Calculated properties

luzonite-type GaIn$_3$As$_4$ (P$\bar{4}$3m, No. 215) by HSE06 -> theoretical least direct gap 0.58 eV, theoretical band gap with spin-orbit coupling 0.46 eV; vs measured: GaIn3As4 (alloy, F-43m): band gap = 0.57 eV (13 K, photoluminescence)
cubic RuSeS (P2$_1$3, No. 198) by HSE06 -> theoretical least direct gap 1.71 eV, theoretical band gap with spin-orbit coupling 1.39 eV
rock-salt TaC (Fm-3m), dilute O solute by r2SCAN -> heat of solution of O on C's site -2.93 eV, heat of solution of O on C's site at saturation 0.99 eV, change of volume by one atom of O on C's site 1.1 Å³
hexagonal ZnNa$_6$O$_4$ (10$\bar{1}$0) (P6$_3$mc, No. 186) by r²SCAN+rVV10 -> ionization energy 2.72 eV
hexagonal Ca$_2$NI (P6$_3$/mmc, No. 194) by the study of doping limits (r²SCAN, against HSE06's band edges) -> n-type doping limit below the conduction-band bottom -0.18 eV, p-type doping limit above the valence-band top 1.43 eV
cubic Be$_2$PtCo (Fm$\bar{3}$m, No. 225) by r2SCAN -> bulk modulus 186 GPa
orthorhombic CoTiSi (Pnma, No. 62) by r2SCAN -> mean energy of a set of vacancies 2.59 eV
orthorhombic MnCu$_2$Te$_3$ (Pmmn, No. 59) by r²SCAN+rVV10 -> density 6.43 g/cm³, energy above competing phases 32 meV/atom, cohesive energy 3.42 eV/atom, states at Fermi level 0.37 per eV per atom
AgCu3Ga4Te8 (P1) by HSE06 -> theoretical band gap with spin-orbit coupling 1.07 eV
YZrSn (I4/mmm) by r2SCAN -> net moment 0.51 μB/atom
orthorhombic Zr$_3$Pr$_2$O$_8$Br$_2$ (Pbcn, No. 60) by HSE06 (remark: 4f levels left out) -> theoretical least direct gap 5.15 eV, theoretical band gap with spin-orbit coupling 5.03 eV
rhombohedral NiFe$_4$ (11$\bar{2}$0) (R$\bar{3}$m, No. 166) by r2SCAN -> surface energy 2.39 J/m2
monoclinic MgPTe$_3$ (C2/m, No. 12) by r²SCAN+rVV10 -> density 4.77 g/cm³, energy above competing phases 52 meV/atom, cohesive energy 2.95 eV/atom
monoclinic Dy$_2$CaTe$_4$ (C2/m, No. 12) by r2SCAN -> shear modulus 21 GPa, Young's modulus 51 GPa
monoclinic Ni$_7$Sc$_3$Si$_4$ (C2/m, No. 12) by r2SCAN -> bulk modulus 161 GPa
orthorhombic CdDy$_5$ (Cmmm, No. 65) by r2SCAN (remark: 4f moments left out) -> net moment 0.00 μB/atom
cubic AlCsO$_2$ (Fd$\bar{3}$m, No. 227) by G0W0 from r²SCAN -> theoretical band gap by G0W0 7.49 eV
monoclinic GaMn$_5$ (100) (C2/m, No. 12) by r2SCAN -> surface energy 1.55 J/m2
triclinic Ti$_{16}$GaBi$_7$O$_{44}$ (P1, No. 1) by r²SCANh -> theoretical band gap 3.46 eV
spinel Cr$_2$CoO$_4$ (310) by HSE06, as a correction to r²SCAN+rVV10 (remark: from the mean of two faces 0.7 eV apart) -> ionisation energy by HSE06 6.05 eV, electron affinity by HSE06 2.21 eV
hexagonal Rh$_6$CaGeP$_3$ (P$\bar{6}$m2, No. 187) by r2SCAN -> density 8.61 g/cm³, energy above competing phases 44 meV/atom, cohesive energy 5.30 eV/atom, states at Fermi level 0.46 per eV per atom
rhombohedral Ag$_2$Pt$_3$ (R$\bar{3}$m, No. 166) by r2SCAN -> bulk modulus 189 GPa
rutile SnO2 (P42/mnm) by r2SCAN -> volume 12.1 Å³/atom; vs measured: volume = 11.92 Å³/atom (diffraction)
orthorhombic ZnHf$_3$O (130) (Cmcm, No. 63) by r²SCAN+rVV10 -> surface energy 1.99 J/m2
rhombohedral InHoTe$_2$ (R$\bar{3}$m, No. 166) by r²SCAN+rVV10 -> density 6.72 g/cm³, energy above competing phases 20 meV/atom
hexagonal Al$_9$Ni$_2$Ba (20$\bar{2}$1) (P6/mmm, No. 191), nonmagnetic calculation by r2SCAN -> work function 3.96 eV
hexagonal Ta$_2$InSe$_4$ (P6$_3$/mmc, No. 194) by r²SCAN+rVV10 -> shear modulus 32 GPa, Young's modulus 80 GPa
anti-K2NiF4-type Ca$_4$P$_2$O by r²SCAN+rVV10 -> volume 21.4 Å³/atom
Rh3Cu5 (R-3m) by r2SCAN -> shear modulus 72 GPa, Young's modulus 192 GPa
ε-FeSi (P213) by r²SCAN+rVV10 -> density 6.39 g/cm³, energy above competing phases -26 meV/atom, cohesive energy 5.17 eV/atom, states at Fermi level 0.33 per eV per atom; vs measured: density = 6.1 g/cm³ (cubic, 298 K)
Hf9Mo4Co (P63/mmc) by r²SCAN+rVV10 -> elongation of the equilibrium shape 1.01, flatness of the equilibrium shape 1, mean surface energy of the equilibrium shape 2.58 J/m², formation energy of a 5 nm particle 0.233 eV per atom, sphericity of the equilibrium shape 0.98
triclinic V$_{11}$NiO$_{18}$ (P1, No. 1) by r2SCAN -> volume 9.9 Å³/atom